DFT results

Compound  Symmetry  System  Theory  Remark  Result  experiment
HfTiS2Se2  -  P substituting for S in a sheet, 1 in 12  r2SCAN  -  work function 6.2 eV  -
AlSc4N5  I4/m  -  PBEsol  -  lattice constant a 6.938 Å; lattice constant c 4.423 Å; density 4.318 g/cm³; mean distance to the nearest neighbour 2.154 Å; shortest distance between two atoms 2.127 Å  -
ordered Si3.5Ge1.5C2  R3m  -  LDA  -  density of states within about 0.4 eV of the Fermi level 0.209 states/eV per atom  -
PbBr2 (lead(II) bromide)  R-3m  2D sheet, layer count 2  PBE  -  ionization potential 7.1 eV  -
Pd3Zn  P63/mmc  neutral vacancy on the Zn sublattice (V_{Zn}), 24 atoms per supercell  PBE  -  mean outward shift of the defect site's first shell of neighbours -0.008 Å; largest shift of a host atom 0.019 Å  -
ordered Mg0.5Zn0.5O (010)  Cmmm  3.9 Å thick layer  PBE  -  work function 4.8 eV  -
HfZrN2  P3m1  -  PBE  -  lattice constant a 3.171 Å; lattice constant c 21.88 Å  -
InGaAl2N4  I-4  -  PBE+D3(BJ)  -  calculated widest gap near the Fermi level 2.025 eV; calculated gap between filled and empty levels 2.025 eV  -
HfN (hafnium nitride)  P63/mmc  -  PBEsol  -  volume 11 Å³ per atom  HfN (Fm-3m): volume = 11.53 Å³/atom (diffraction)
Co2RhIr  Pmm2  -  PBE  -  volume 13 Å³ per atom  -
Al5PAs3Sb  R3m  -  LDA  -  lattice constant a 4.028 Å; lattice constant c 49.45 Å; density 3.673 g/cm³; mean distance to the nearest neighbour 2.439 Å; shortest distance between two atoms 2.362 Å  -
ordered MgS0.5Se0.5 (11-20)  R-3m  5.6 Å thick layer  PBEsol  -  electron affinity 4.2 eV  -
BiFe2AlO6  R3  neutral vacancy on the Al sublattice (V_{Al}), 40 atoms per supercell  r²SCAN0  doubtful  calculated widest gap near the Fermi level 1.707 eV  -
HfSiC2  R3m  neutral vacancy on the Si sublattice (V_{Si}), 28 atoms per supercell  LDA  -  net spin moment of the cell 0.001 μB; largest spin moment on one atom 0.000 μB  -
KH2N (100)  P42/ncm  5.0 Å thick layer  r2SCAN  -  electron affinity 1.0 eV  -
Cr  -  (111) film, about 7 Å thick, with Mn for the outermost Cr  r2SCAN  doubtful  density of states within about 0.2 eV of the Fermi level 0.588 states/eV per atom; spin polarisation near the Fermi level 15.85 %; largest spin moment on one atom 3.612 μB  -
GeSb2S4  R3m  Al atom occupying a Ge lattice site (Al_{Ge}), 1 of 4 replaced  rev-vdW-DF2  -  lattice constant a 3.880 Å; lattice constant c 37.92 Å; mean distance from the doped site to its 3 nearest neighbours 2.234 Å; change in volume per atom 1.527 %  -
ordered Mg0.5Zn0.5Se  P63mc  -  HSE06  -  calculated band gap 2.8 eV  -
MoSSe  P-6m2  -  r²SCAN+D3(BJ)  -  lattice constant a 3.233 Å; lattice constant c 12.66 Å  -
SnSiO4  Pmn21  (100) surface, 8.9 Å film  TPSS  -  ionization potential 6.4 eV  -
ordered La2S1.5Te1.5  Cm  Sb atom occupying a Te lattice site (Sb_{Te}) (site 3 of 3), 1 of 9 replaced  PBE+D3(BJ)  -  net spin moment of the cell 1 μB; largest spin moment on one atom 0.246 μB  -
rock-salt TaC  Fm-3m  -  PBE  -  density of states within about 0.2 eV of the Fermi level 0.318 states/eV per atom; mean Fermi velocity 9.534 10⁵ m/s  -
Li4MoCrO8  Amm2  neutral vacancy on the Li sublattice (V_{Li}) (site 2 of 3), 28 atoms per supercell  PBEsol  -  mean outward shift of the defect site's first shell of neighbours 0.065 Å; largest shift of a host atom 0.097 Å  -
MgSnAs2 (11-20)  R3m  4.3 Å thick layer  PBE  -  mean distance to the nearest neighbour 2.555 Å; distance between the film's outermost nuclei 3.006 Å; shortest distance between two atoms 2.531 Å  -